DFT results

Li3Mg5GeSb3 (R3m) | r2SCAN | atomic volume: 24 A^3/atom
Ag4CdGe2S7 (Cc, #9) | r2SCAN+rVV10 | atomic volume: 22 A^3/atom; vs expt.: volume = 22.37 Å³/atom (diffraction)
RbAlSiO4 (Pnma, #62), no spin | r2SCAN | atomic volume: 16 A^3/atom
ZrSnO3 (Pbam, #55) | HSE06 | atomic volume: 14 A^3/atom
ZrFe3Ge2 (Pnma, #62) | r2SCAN | atomic volume: 14 A^3/atom
V3AsO (Cmcm, #63) | r2SCAN | atomic volume: 13 A^3/atom
WC-type zirconium monosulfide | r2SCAN+rVV10 | atomic volume: 18 A^3/atom; vs expt.: ZrS (P4/nmm): volume = 19.88 Å³/atom (diffraction)
Cu2CdSiTe2S2 (C2, #5) | r2SCAN | atomic volume: 23 A^3/atom
Pb2HfTiO6 (I4mm, #107) | HSE06 | atomic volume: 13 A^3/atom
InGa2As3 (Cc) | r2SCAN | atomic volume: 25 A^3/atom
Ga4SnSb2Se (I-4, #82) | r2SCAN | atomic volume: 28 A^3/atom
Bi16Sn15MoO56 (P-1) | r2SCAN | atomic volume: 14 A^3/atom
barium monoaluminate (P21/c, #14) | r2SCAN | atomic volume: 15 A^3/atom; vs expt.: BaAl2O4 (P6322): volume = 14.88 Å³/atom (diffraction)
Y6Ir5 (Immm, #71) | r2SCAN | atomic volume: 22 A^3/atom
Y3Ru(PO4)4 (P1, #1) | r2SCAN | atomic volume: 11 A^3/atom
Ca5Al2Si2N8 (Pbcn, #60) | r2SCAN | atomic volume: 13 A^3/atom
In31SbN32 (Pm-3m, #221) | r2SCANh | atomic volume: 13 A^3/atom
BaIrSi (P213) | r2SCAN | atomic volume: 24 A^3/atom
nonacobalt octasulfide (Fm-3m, #225) | r2SCAN | atomic volume: 14 A^3/atom; vs expt.: volume = 14.39 Å³/atom (diffraction)
Y4IrGa12 (Im-3m) | r2SCAN | atomic volume: 18 A^3/atom
Sr2PtGa (R3m, #160) | optB86b-vdW | atomic volume: 33 A^3/atom
Sc3Rh4Zn (R-3m, #166) | r2SCAN | atomic volume: 16 A^3/atom
CrOF (Pmmn, #59) | r2SCAN+rVV10 | atomic volume: 11 A^3/atom
CaZnSn (P63/mmc) | r2SCAN+rVV10 | atomic volume: 25 A^3/atom; vs expt.: CaZnSn (P63mc): volume = 23.86 Å³/atom (diffraction)